First-principles data

Q: What does DFT (r2SCAN) give for Cu2ThGe2 [#139]?
A: The volume is 17.5 Å³/atom.

Task: estimate the r²SCAN+rVV10 result for LiGaAl2As2Se2 [P-4m2].
Answer: volume 22.7 Å³/atom

Task: estimate the hybrid DFT (HSE06) result for MgLiNaSiTe4 [#14].
Answer: volume 33.0 Å³/atom

Q: What does r²SCANh give for GaCd7Mg23CuO32 [#8]?
A: The volume is 12.6 Å³/atom.

Q: What does DFT (r2SCAN) give for V2Hf2O9 [#64]?
A: The volume is 14.4 Å³/atom.

Q: What does r²SCAN+D4 give for V2TiTe3 [#182]?
A: The volume is 23.1 Å³/atom.

Q: What does HSE06+D3 give for TiTl2O5 [#62]?
A: The volume is 12.4 Å³/atom.

Q: What does r²SCAN+rVV10 give for TaAgS3 [#63]?
A: The volume is 18.4 Å³/atom.
In the lab, it shows a volume of 18.39 Å³/atom (diffraction).